Computed values

crystal  symmetry  method  volume [Å3/atom]  measured
Fe2O3  Ia-3  r2SCAN+U  10  Fe2O3 (R-3c): volume 10.06 Å³/atom (diffraction)
RhBe8Sn3Si4As16  I-4  DFT-r2SCAN  20  -
Ba3InAs3  Pnma  r2SCAN+rVV10  33  volume 32.86 Å³/atom (diffraction)
LiBC4N4  P-43m  r2SCAN+rVV10  16  -
LaNb3O9  C2/m  DFT-r2SCAN  14  -
Ca3Au3In  Cmcm  DFT-r2SCAN  25  -
Na2GeS3  P21/c  DFT-r2SCAN  23  -
CdGa4P4S  R3m  DFT-r2SCAN  21  -